1. Cs6NiAs2 (space group No. 63): r2SCAN mean atomic volume 72 Å^3/atom
2. Cu2Sb2Se3 (space group No. 11): r2SCAN+rVV10 mean atomic volume 25 Å^3/atom
3. Li2PdH4 (space group No. 64): r2SCAN mean atomic volume 9 Å^3/atom
4. MgW2C3 (space group No. 194): r2SCAN mean atomic volume 11 Å^3/atom
5. CaAlB3O7 (space group Cmme): r2SCAN mean atomic volume 8 Å^3/atom; vs experiment: volume = 8.51 Å³/atom (diffraction)
6. sulfur (space group No. 148): optB86b-vdW mean atomic volume 23 Å^3/atom; vs experiment: volume = 24.10 Å³/atom (diffraction)
7. ordered Mg0.5Cd0.25Zn0.25S (space group No. 121): r2SCAN mean atomic volume 22 Å^3/atom
8. B2P2O7F2 (space group No. 147): r2SCAN mean atomic volume 11 Å^3/atom
9. BeZrO3 (space group No. 167): r2SCAN mean atomic volume 11 Å^3/atom
10. wurtzite silicon carbide: HSE06 mean atomic volume 10 Å^3/atom; vs experiment: volume = 10.34 Å³/atom (diffraction)
11. SrThP2 (space group I41/amd): r2SCAN+rVV10 mean atomic volume 27 Å^3/atom
12. CaF2 (space group P42/mnm): r2SCAN mean atomic volume 16 Å^3/atom; vs experiment: CaF2 (Fm-3m): volume = 13.59 Å³/atom (diffraction)
13. Lu2CrO6 (space group No. 134): r2SCAN mean atomic volume 13 Å^3/atom
14. Mg2PtAuSnSb (space group R3m): r2SCAN+rVV10 mean atomic volume 21 Å^3/atom
15. V2Au3N (space group No. 164): PBEsol mean atomic volume 14 Å^3/atom
16. A15 Ta3Ge: r2SCAN mean atomic volume 17 Å^3/atom
17. Cs2GeSbS4I (space group No. 4): r2SCAN+rVV10 mean atomic volume 34 Å^3/atom
18. Y2AsSe (space group No. 166): r2SCAN mean atomic volume 24 Å^3/atom
19. NaGa4F12 (space group No. 204): r2SCAN mean atomic volume 13 Å^3/atom
20. Sc2PdGa8 (space group No. 123): r2SCAN mean atomic volume 17 Å^3/atom
21. NbBi (space group P4/nmm): r2SCAN mean atomic volume 25 Å^3/atom
22. Pd5Cu2In2 (space group No. 63): r2SCAN mean atomic volume 15 Å^3/atom
23. Bi3SbO7 (space group No. 2): r2SCAN mean atomic volume 15 Å^3/atom; vs experiment: volume = 14.88 Å³/atom (diffraction)
24. Cd2Si2AsP3 (space group C2): r2SCAN mean atomic volume 22 Å^3/atom
25. CaRuO4 (space group No. 60): r2SCAN mean atomic volume 13 Å^3/atom
26. Nb4SnTe (space group No. 99): r2SCAN+rVV10 mean atomic volume 20 Å^3/atom
27. Rh4Pd5Ge (space group P4/m): r2SCAN mean atomic volume 14 Å^3/atom
28. yttrium titanium tantalate (space group No. 147): r2SCANh mean atomic volume 12 Å^3/atom
29. AcAg2Cd (space group No. 225): r2SCAN mean atomic volume 25 Å^3/atom
30. scandium zirconate (space group No. 2): r2SCAN mean atomic volume 12 Å^3/atom
31. Sc2MoB5 (space group No. 63): r2SCAN mean atomic volume 10 Å^3/atom
32. Ca9Sn3Si4O16I8 (space group P1): r2SCAN+rVV10 mean atomic volume 20 Å^3/atom